Computed values

Q: What does PBEsol give for hexagonal gallium(III) nitride (+1.6% biaxial strain in the (11-20) plane)?
A: The strain perpendicular to the (11-20) plane is -0.943 %.

Task: estimate the PBEsol result for Ge2ZrTiO6 (R3m).
Answer: formation energy from the elements -2.39 eV per atom

Q: What does PBE give for a 2D slab of In2TeSe (-1% biaxial strain in its plane) (remark: doubtful)?
A: The ionization potential (IP) is 5.34 eV.

Task: estimate the optB86b-vdW result for SrCaO4 (I422) (+3% uniaxial strain along [001]) (remark: without LO-TO splitting).
Answer: maximum zone-center phonon frequency (no LO-TO splitting) 834 1/cm

Q: What does PBEsol give for Au (gold) (Fm-3m)?
A: The DOS within ~0.2 eV of EF is 0.284 states/eV per atom, the average Fermi velocity is 13.37 10⁵ m/s and the m.p. is 1069 K.
In the lab, Au (Fm-3m) shows a melting point of 1064 °C (polycrystal, interconnect wire).

Task: estimate the r2SCAN result for NiLiF4 (Cmmm) (remark: doubtful).
Answer: reciprocal of the direction-averaged inverse hole effective mass 3.374 mₑ

Task: estimate the PBEsol result for Ni2GeSi (P2_1/m).
Answer: V/N 12.5 Å^3/atom

Q: What does PBEsol give for AlGaInAs3 (Cm)?
A: The average electron effective mass is 0.04 mₑ.

Task: estimate the AM05 result for NbHf2N3 (P-3m1).
Answer: DOS within ~0.2 eV of EF 0.330 states/eV per atom

Q: What does LDA give for SnSi4CGe4 (Cm) (+1.6% biaxial strain in the (001) plane)?
A: The DOS within ~0.2 eV of EF is 0.082 states/eV per atom.

Task: estimate the HSE06@PBE result for h-BN (P63/mmc) (+1.8% shear strain between [1-100] and [11-20]).
Answer: computed direct band gap 4.860 eV
Experiment gives BN (hexagonal (layered), P63/mmc) a smallest direct gap of 6.42 eV (film, 300 K, photocurrent excitation spectroscopy).

Task: estimate the rVV10 result for Mo4SSe7 (Pm) (+2.4% uniaxial strain along [100], other dimensions held).
Answer: computed band gap Eg 0.63 eV

Task: estimate the TPSS result for Cd2SSe (I2_12_12_1) (+2% biaxial strain in the (001) plane, other dimensions held).
Answer: computed direct band gap 0.871 eV

Task: estimate the PBE result for CsCl-type ZrCu.
Answer: V/N 17.5 Å^3/atom

Q: What does PBE give for HgMn2O4 (C2/c)?
A: The V/N is 12.6 Å^3/atom.

Task: estimate the PBE result for Al2GaNP2 (P3m1) (remark: doubtful: the gap is so narrow that the bands may be crossed or inverted).
Answer: computed direct band gap 0.074 eV

Q: What does LDA give for GaB3N4 (Imm2) (at 3 GPa)?
A: The average electron effective mass is 0.45 mₑ.

Task: estimate the revTPSS result for Al2Mg2Ba (Cm).
Answer: DOS within ~0.2 eV of EF 0.527 states/eV per atom

Task: estimate the PBE result for zinc-blende cadmium sulphide.
Answer: V/N 26.1 Å^3/atom
As measured, it has a volume of 24.81 Å³/atom (diffraction).

Q: What does PBEsol give for zinc gallate spinel?
A: The reciprocal of the direction-averaged inverse hole effective mass is 1.443 mₑ.

Task: estimate the PBE result for ScYB2O6 (R-3) (+1% biaxial strain in the (0001) plane).
Answer: V/N 11.2 Å^3/atom

Task: estimate the PBEsol result for PtTiSi2 (Pm).
Answer: formation energy from the elements -0.61 eV per atom

Task: estimate the r2SCAN result for SnCdCa (P-62m) (remark: doubtful: it includes the strain energy of another functional's geometry).
Answer: formation energy from the elements -0.54 eV per atom

Task: estimate the PBEsol result for VBi2PO8 (I-4).
Answer: formation energy from the elements -2.02 eV per atom